Calculated properties

compound; symmetry; case; lab value; theory; remark; result
Fe3Pt2Pd5; P4/mmm; -; -; WC; doubtful; density of electronic states g(E) within roughly 0.2 eV on either side of the Fermi level 0.852 states/eV per atom
FeSi-type CrSi; -; uniaxially strained by -3% along [110]; -; LDA; -; density of electronic states g(E) within roughly 0.2 eV on either side of the Fermi level 1.045 states/eV per atom
Nb4B2GeSe; P-6m2; on the lattice of Nb4B2SnSe; -; PBEsol; -; density of electronic states g(E) within roughly 0.2 eV on either side of the Fermi level 0.405 states/eV per atom
AgInTe2; P3m1; +1.6% (0001) biaxial strain, out-of-plane dimension fixed; -; PBEsol; -; "density of electronic states g(E) within roughly 0.2 eV on either side of the Fermi level 0.178 states/eV per atom; average band velocity magnitude at EF 2.859 10⁵ m/s; strain energy per atom 5.179 meV per atom; mean in-plane stress σ∥ (positive = tensile) 1.504 GPa"
HfTa2S2Se4; P3m1; biaxially strained by +1.5% in the (0001) plane; -; LDA; -; density of electronic states g(E) within roughly 0.2 eV on either side of the Fermi level 0.655 states/eV per atom
YbRh3B2; P6/mmm; -; -; r²SCAN; doubtful: two programs disagree under PBEsol; density of electronic states g(E) within roughly 0.2 eV on either side of the Fermi level 0.170 states/eV per atom
PdPt2Si4; R-3m; -; -; rSCAN; -; density of electronic states g(E) within roughly 0.2 eV on either side of the Fermi level 0.307 states/eV per atom
Ti2CoSi2; P4/mbm; -; -; TM; -; density of electronic states g(E) within roughly 0.2 eV on either side of the Fermi level 0.499 states/eV per atom
RhAlCu2; Pmm2; -; -; PBEsol; -; density of electronic states g(E) within roughly 0.2 eV on either side of the Fermi level 0.408 states/eV per atom
tetragonal TiIr; -; -; -; PBEsol; -; "density of electronic states g(E) within roughly 0.2 eV on either side of the Fermi level 0.983 states/eV per atom; average band velocity magnitude at EF 4.288 10⁵ m/s"
TaNbMn2Ni4; P4/mmm; uniaxially strained by -0.5% along [001]; -; PBEsol; -; "density of electronic states g(E) within roughly 0.2 eV on either side of the Fermi level 0.707 states/eV per atom; spin polarization P close to the Fermi level -30.67 %; maximum atom-resolved spin moment 2.102 Bohr magnetons; strain energy per atom 0.311 meV per atom; applied uniaxial stress (σ > 0 for tension) -1.225 GPa"
IrCoZn2; P4/mmm; -; -; r2SCAN+SOC; -; "density of electronic states g(E) within roughly 0.2 eV on either side of the Fermi level 0.517 states/eV per atom; maximum atom-resolved spin moment 1.601 Bohr magnetons; maximum absolute site-resolved orbital moment m_orb 0.076 Bohr magnetons"
CrNi3S4; P-43m; -; -; r²SCAN; -; "density of electronic states g(E) within roughly 0.2 eV on either side of the Fermi level 0.632 states/eV per atom; spin polarization P close to the Fermi level -65.22 %; G_VRH 25.19 GPa; E_VRH 66.28 GPa; elastic stiffness coefficient c11 120.7 GPa; elastic stiffness coefficient c12 29.47 GPa"
D022 VAl3; I4/mmm; -; -; PBEsol; -; "density of electronic states g(E) within roughly 0.2 eV on either side of the Fermi level 0.255 states/eV per atom; average band velocity magnitude at EF 1.997 10⁵ m/s"
SrPt2SnGe; P4/nmm; -; -; LDA; -; density of electronic states g(E) within roughly 0.2 eV on either side of the Fermi level 0.466 states/eV per atom
ZrCo4Cu; F-43m; spins parallel; -; BLYP; -; "density of electronic states g(E) within roughly 0.2 eV on either side of the Fermi level 1.379 states/eV per atom; spin polarization P close to the Fermi level -72.28 %; maximum atom-resolved spin moment 1.254 Bohr magnetons"
W5TiNi2; P-4m2; -; -; PBEsol; -; density of electronic states g(E) within roughly 0.2 eV on either side of the Fermi level 1.184 states/eV per atom
Zr6Pb2O; P-3m1; -; -; PBEsol; -; density of electronic states g(E) within roughly 0.2 eV on either side of the Fermi level 0.838 states/eV per atom
L12 TiPt3; Pm-3m; uniaxially strained by +1% along [001]; -; HSE06; doubtful; density of electronic states g(E) within roughly 0.2 eV on either side of the Fermi level 0.221 states/eV per atom
Ge; R-3m; -; -; LDA; -; "density of electronic states g(E) within roughly 0.2 eV on either side of the Fermi level 0.449 states/eV per atom; average band velocity magnitude at EF 14.50 10⁵ m/s"
Si2C3; Imma; biaxially strained by +1.6% in the (010) plane; -; r2SCAN+D3(BJ); doubtful: the k-mesh, or the interpolation on it, may be too coarse; density of electronic states g(E) within roughly 0.2 eV on either side of the Fermi level 0.208 states/eV per atom
TiRh2Al; Fm-3m; on the lattice of TiCo2Al; -; LDA; -; "density of electronic states g(E) within roughly 0.2 eV on either side of the Fermi level 0.714 states/eV per atom; average band velocity magnitude at EF 3.062 10⁵ m/s"
CaAu2Sn7; I4/mmm; -; -; HSE12; -; density of electronic states g(E) within roughly 0.2 eV on either side of the Fermi level 0.383 states/eV per atom
Ti2W2N3; I4/mmm; -; -; AM05; -; density of electronic states g(E) within roughly 0.2 eV on either side of the Fermi level 0.350 states/eV per atom
PuPt; Cmcm; -; -; LDA; -; "density of electronic states g(E) within roughly 0.2 eV on either side of the Fermi level 3.878 states/eV per atom; average band velocity magnitude at EF 0.972 10⁵ m/s; spin polarization P close to the Fermi level 85.81 %; maximum atom-resolved spin moment 5.016 Bohr magnetons"
Zr4C3; R-3m; -; -; PBEsol; -; "density of electronic states g(E) within roughly 0.2 eV on either side of the Fermi level 0.326 states/eV per atom; G_VRH 100.3 GPa; E_VRH 249.9 GPa; elastic stiffness coefficient c11 378.0 GPa; elastic stiffness coefficient c12 88.36 GPa; elastic stiffness coefficient c13 69.05 GPa"
CeNi2In; Fm-3m; in the CeAu2In lattice; -; PBEsol; -; "density of electronic states g(E) within roughly 0.2 eV on either side of the Fermi level 1.866 states/eV per atom; average band velocity magnitude at EF 2.047 10⁵ m/s; maximum atom-resolved spin moment 0.001 Bohr magnetons"
WC-type VC; -; -; VC (Fm-3m): shear modulus 163 GPa (polycrystal, 298 K), Young's modulus 430 GPa (polycrystal, ultrasonic); HSE06; -; "density of electronic states g(E) within roughly 0.2 eV on either side of the Fermi level 0.197 states/eV per atom; spin polarization P close to the Fermi level 13.67 %; G_VRH 181.7 GPa; E_VRH 454.8 GPa; elastic stiffness coefficient c11 538.4 GPa; elastic stiffness coefficient c12 157.9 GPa"
SrO4; P2/m; -; -; BEEF-vdW; doubtful: a missing or small moment may come from starting with too little spin, or none; density of electronic states g(E) within roughly 0.2 eV on either side of the Fermi level 1.517 states/eV per atom
MnPtNiSn; F-43m; at 4 GPa; -; WC; -; "density of electronic states g(E) within roughly 0.2 eV on either side of the Fermi level 0.593 states/eV per atom; average band velocity magnitude at EF 4.999 10⁵ m/s; spin polarization P close to the Fermi level -26.55 %; maximum atom-resolved spin moment 3.588 Bohr magnetons"
WMo3; P2/m; uniaxially strained by +1.5% along [001]; -; BLYP; -; "density of electronic states g(E) within roughly 0.2 eV on either side of the Fermi level 0.633 states/eV per atom; average band velocity magnitude at EF 6.936 10⁵ m/s"
Mn3Al2Ge; Cmmm; -; -; HSE06; -; "density of electronic states g(E) within roughly 0.2 eV on either side of the Fermi level 0.418 states/eV per atom; spin polarization P close to the Fermi level -46.31 %; maximum atom-resolved spin moment 3.409 Bohr magnetons"